First-principles data

## Gd2C [R-3m], -3% uniaxial strain along [0001], other dimensions held
PBEsol results
near-Fermi-level density of states (DOS, window half-width ≈ 0.2 eV): 0.622 states/eV per atom
average Fermi velocity: 2.974 10⁵ m/s
spin polarization P close to the Fermi level: -6.75 %
maximum local spin moment: 7.085 Bohr magnetons
ΔE vs. the undeformed cell: 4.356 meV/atom
stress along the uniaxial loading direction (positive for tension): -2.340 GPa

## V2CrRuN4 [P3m1], -2.4% uniaxial strain along [1-100]
PBEsol results
near-Fermi-level density of states (DOS, window half-width ≈ 0.2 eV): 0.588 states/eV per atom
ΔE vs. the undeformed cell: 8.146 meV/atom
stress along the uniaxial loading direction (positive for tension): -12.80 GPa

## TaSn<sub>2</sub>S<sub>6</sub> [R-3], strained +2.25% in shear between [11-20] and [0001]
HSE06 results
near-Fermi-level density of states (DOS, window half-width ≈ 0.2 eV): 0.190 states/eV per atom

## AgCuCoSn [Pmmm], strained +3% in shear between [010] and [100]
HSE06 results
near-Fermi-level density of states (DOS, window half-width ≈ 0.2 eV): 0.352 states/eV per atom
average Fermi velocity: 5.969 10⁵ m/s
ΔE vs. the undeformed cell: 3.983 meV/atom
σ<sub>shear</sub>: 2.873 GPa

## Sc3Ga [P63/mmc]
TPSS results
near-Fermi-level density of states (DOS, window half-width ≈ 0.2 eV): 1.690 states/eV per atom

## CuNi<sub>2</sub>Sn [P4/mmm]
LDA results
near-Fermi-level density of states (DOS, window half-width ≈ 0.2 eV): 0.551 states/eV per atom
average Fermi velocity: 4.689 10⁵ m/s

## Cr<sub>2</sub>Ni<sub>2</sub>AgAu<sub>3</sub> [Fmmm]
LDA results
near-Fermi-level density of states (DOS, window half-width ≈ 0.2 eV): 0.759 states/eV per atom
spin polarization P close to the Fermi level: 75.15 %
maximum local spin moment: 3.386 Bohr magnetons

## CrMnPt<sub>6</sub> [P4/mmm]
r²SCAN results
near-Fermi-level density of states (DOS, window half-width ≈ 0.2 eV): 1.086 states/eV per atom
spin polarization P close to the Fermi level: 42.29 %
maximum local spin moment: 4.078 Bohr magnetons

## PtAu<sub>8</sub> [I4/mmm]
rev-vdW-DF2 results
near-Fermi-level density of states (DOS, window half-width ≈ 0.2 eV): 0.303 states/eV per atom

## MgSc<sub>2</sub>Fe [P4/mmm], +2% equibiaxial strain in (001)
AM05 results
near-Fermi-level density of states (DOS, window half-width ≈ 0.2 eV): 0.504 states/eV per atom
avg. in-plane stress (+ = tension): 2.650 GPa

## NpAl<sub>3</sub> [Pm-3m], +1.5% uniaxial deformation along [110]
LDA+SOC results
remark: not the ground state
near-Fermi-level density of states (DOS, window half-width ≈ 0.2 eV): 1.433 states/eV per atom
maximum local spin moment: 2.884 Bohr magnetons
largest magnitude of the atomic orbital moment μ<sub>L</sub>: 3.011 Bohr magnetons
measured: unstrained NpAl3 (Pm-3m): ordered moment 1.3 μB (polycrystal, for Np, neutron diffraction and 237Np Mössbauer spectroscopy)

## rocksalt indium monoarsenide
r2SCAN+rVV10 results
near-Fermi-level density of states (DOS, window half-width ≈ 0.2 eV): 0.535 states/eV per atom
average Fermi velocity: 8.069 10⁵ m/s

## La4PdCuZn2 [P-6m2]
rVV10 results
near-Fermi-level density of states (DOS, window half-width ≈ 0.2 eV): 1.189 states/eV per atom
VRH shear modulus G: 15.54 GPa
Hill Young's modulus E<sub>H</sub>: 40.22 GPa
C<sub>11</sub>: 73.08 GPa
C<sub>12</sub>: 38.41 GPa
C<sub>13</sub>: 19.77 GPa

## Hf<sub>2</sub>Co<sub>6</sub>B [Fm-3m]
WC results
near-Fermi-level density of states (DOS, window half-width ≈ 0.2 eV): 0.770 states/eV per atom
spin polarization P close to the Fermi level: -3.61 %
maximum local spin moment: 0.451 Bohr magnetons
E<sub>MCA</sub> (positive: easy axis, negative: easy plane): 0.000 meV/atom
MCA energy density (+ easy axis, − easy plane): 0.000 MJ/m³
orbital moment m<sub>orb</sub> of the most strongly magnetic element: 0.020 Bohr magnetons

## Fe<sub>5</sub>Zn<sub>4</sub>Si [P4/mmm]
BEEF-vdW results
near-Fermi-level density of states (DOS, window half-width ≈ 0.2 eV): 0.784 states/eV per atom
spin polarization P close to the Fermi level: -64.56 %
maximum local spin moment: 2.364 Bohr magnetons

## NbCo [R-3m]
PBEsol results
near-Fermi-level density of states (DOS, window half-width ≈ 0.2 eV): 1.387 states/eV per atom
average Fermi velocity: 3.551 10⁵ m/s
spin polarization P close to the Fermi level: -22.03 %
maximum local spin moment: 0.783 Bohr magnetons
energy per atom referenced to the Pmma structure: 355.8 meV/atom

## La<sub>2</sub>AlSi [Amm2], -4.5% equibiaxial strain in (010)
TPSS results
near-Fermi-level density of states (DOS, window half-width ≈ 0.2 eV): 0.716 states/eV per atom

## nickel [Fm-3m], +1.5% axial strain along [111] at fixed cross-section
vdW-DF-cx results
near-Fermi-level density of states (DOS, window half-width ≈ 0.2 eV): 1.727 states/eV per atom
average Fermi velocity: 2.776 10⁵ m/s
spin polarization P close to the Fermi level: -80.18 %
maximum local spin moment: 0.629 Bohr magnetons
ΔE vs. the undeformed cell: 3.622 meV/atom
stress along the uniaxial loading direction (positive for tension): 6.811 GPa
measured: unstrained Ni (Fm-3m): ordered moment 0.6 μB (for Ni, reduced to saturation at 0 K)

## Au<sub>2</sub>Ga [P6<sub>3</sub>/mmc]
sX-LDA results
near-Fermi-level density of states (DOS, window half-width ≈ 0.2 eV): 0.227 states/eV per atom

## Ta<sub>2</sub>Cr [I4/mmm]
HSE06 results
near-Fermi-level density of states (DOS, window half-width ≈ 0.2 eV): 0.824 states/eV per atom
average Fermi velocity: 4.281 10⁵ m/s
C<sub>11</sub>: 398.5 GPa
C<sub>12</sub>: 118.9 GPa
C<sub>13</sub>: 146.6 GPa
C<sub>33</sub>: 337.0 GPa

## Fe<sub>3</sub>Al<sub>2</sub>Ga [P-3m1]
HSE12s results
near-Fermi-level density of states (DOS, window half-width ≈ 0.2 eV): 0.311 states/eV per atom
spin polarization P close to the Fermi level: -46.19 %
maximum local spin moment: 2.746 Bohr magnetons

## Fe6InSb [P4/mmm], +3.6% biaxial strain in the (001) plane
HSE12 results
near-Fermi-level density of states (DOS, window half-width ≈ 0.2 eV): 0.400 states/eV per atom
spin polarization P close to the Fermi level: -54.34 %
maximum local spin moment: 3.300 Bohr magnetons

## Sm<sub>4</sub>SbSe<sub>3</sub> [I4/mmm], -1% equibiaxial strain in (001)
PBEsol results
near-Fermi-level density of states (DOS, window half-width ≈ 0.2 eV): 4.776 states/eV per atom
spin polarization P close to the Fermi level: 98.80 %
maximum local spin moment: 5.590 Bohr magnetons
ΔE vs. the undeformed cell: 2.387 meV/atom
avg. in-plane stress (+ = tension): -1.530 GPa

## AlB2-type chromium diboride
r2SCAN+SOC results
near-Fermi-level density of states (DOS, window half-width ≈ 0.2 eV): 0.394 states/eV per atom
maximum local spin moment: 2.168 Bohr magnetons
largest magnitude of the atomic orbital moment μ<sub>L</sub>: 0.010 Bohr magnetons
measured: ordered moment 0.5 μB (hexagonal C32 (AlB2-type), single crystal, for Cr, neutron scattering)